Task: estimate the r²SCAN result for A-site-ordered BaMn2NdO6.
Answer: reflectance at 589 nm 14.83 %, refractive index at 589 nm 1.699, extinction coefficient at 589 nm 0.834, refractive index at 193 nm 1.956 and extinction coefficient at 193 nm 0.635

Q: What does mTASK give for Al5Gd3O12 garnet?
A: The net magnetic moment is 1.05 μB per atom.

Task: estimate the PET-OMat-S (machine-learned potential) result for Rb4NaAgLi2Te4 [I-42m].
Answer: shear modulus (Hill average) 9.39 GPa, Young's modulus (Hill average) 24.00 GPa, elastic constant C11 33.48 GPa, elastic constant C12 8.51 GPa, elastic constant C13 12.83 GPa and elastic constant C33 26.77 GPa

Q: What does MN15 give for monoclinic AsP2Se6Tl [P21]?
A: The calculated smallest direct gap is 3.307 eV.

Q: What does r²SCAN give for cubic Er6In2N [Fm-3m] (on the lattice of La6In2N)?
A: The spin polarisation near the Fermi level is -73.62 % and the largest spin moment on one atom is 2.578 μB.

Task: estimate the PET-OMat-S (machine-learned potential) result for monoclinic CoFeMn4 [P21/m] (remark: doubtful: it relaxed to a cell whose proportions differ from the given one's by over 8%; without LO-TO splitting).
Answer: highest zone-center phonon frequency 260 cm⁻¹

Q: What does GGA-PBEsol give for tetragonal Np [P4/nmm] (+3.6% biaxial strain in the (001) plane)?
A: The volume is 18.1 Å³ per atom.
In experiments on unstrained Np (Pnma), the volume is 19.22 Å³/atom (diffraction).

Task: estimate the HSE result for CuInC4N4 [P-43m].
Answer: volume 22.6 Å³ per atom

Task: estimate the GGA-PBEsol result for tetragonal Al4Ge2La2Rh [I4/mmm].
Answer: formation energy -0.78 eV per atom

Task: estimate the SevenNet-0+D3(BJ) (machine-learned potential) result for rhombohedral Be2F8K2Sr [R-3m].
Answer: formation energy -3.36 eV per atom

Task: estimate the r²SCAN result for Pd4Cu [I4/m].
Answer: density 11.31 g/cm³, mean distance to the nearest neighbour 2.695 Å, lattice constant a 6.106 Å, lattice constant c 3.855 Å and mean distance from the Pd site to its 12 nearest neighbours 2.731 Å

Task: estimate the GGA-PBEsol result for cubic Ag3S4TiTl [P-43m].
Answer: bulk modulus 44 GPa

Task: estimate the r²SCAN result for monoclinic Al3As2InN2 [Cm].
Answer: shortest distance from In to its first shell of neighbours 2.211 Å and longest distance from In to its first shell of neighbours 2.211 Å

Task: estimate the GGA-PBEsol result for monoclinic As2B5N3 [Cm] (+2% biaxial strain in the (001) plane).
Answer: density of states within about 0.2 eV of the Fermi level 0.018 states/eV per atom, energy relative to the unstrained cell 9.876 meV/atom and mean in-plane stress, positive in tension 9.196 GPa

Task: estimate the GW (G0W0@r2SCAN) result for orthorhombic AlAsGaP [Pmm2] (-1% biaxial strain in the (001) plane).
Answer: calculated smallest direct gap 2.270 eV

Task: estimate the rev-vdW-DF2 result for tetragonal Bi2CuLiO2S2 [P-4m2].
Answer: volume 16.2 Å³ per atom

Q: What does DD-r2SCANH give for tetragonal O4PbW [I41/amd]?
A: The calculated smallest direct gap is 5.813 eV.
When O4PbW (I41/a) is measured, the optical gap is 3.8 eV (Urbach fit of room-temperature absorption edge).

Task: estimate the r2SCAN+D3(BJ) result for triclinic C18H16N2O4 [P-1] (remark: doubtful).
Answer: hole mass (harmonic mean over directions) 4.288 m_e

Q: What does r²SCAN give for triclinic CuO4W [P-1] (at 3 GPa)?
A: The calculated band gap is 0.00 eV.
In the lab, CuO4W (P-1) at ambient pressure shows a band gap of 2.3 eV.

Q: What does r²SCAN give for Si7C [Pm] (+3% biaxial strain in the (100) plane)?
A: The longest distance from Si to its first shell of neighbours is 2.511 Å and the strain normal to the (100) plane is -0.735 %.

Q: What does HSE give for AuZnI3 [C2/m] (remark: doubtful: the cell's symmetry or starting geometry may have kept it from a lower structure)?
A: The onset of strong absorption (10 per μm) is 2.567 eV, the reflectance at 589 nm is 20.60 %, the refractive index at 589 nm is 2.638, the extinction coefficient at 589 nm is 0.237, the refractive index at 193 nm is 2.415 and the extinction coefficient at 193 nm is 1.262.

Q: What does r²SCAN give for orthorhombic Ag4CaGe2S8Sr [P222]?
A: The volume is 22.2 Å³ per atom.

Q: What does PET-OMat-S (machine-learned potential) give for orthorhombic Fe4MnPd4Pt3 [Pmmm] (+4.5% shear strain between [100] and [010]) (remark: not the ground state)?
A: The energy relative to the unstrained cell is 9.267 meV/atom and the shear stress is 4.612 GPa.

Q: What does GGA-PBEsol give for tetragonal MoO8Ti2Zr [P422] (at 3 GPa)?
A: The net magnetic moment is 0.17 μB per atom.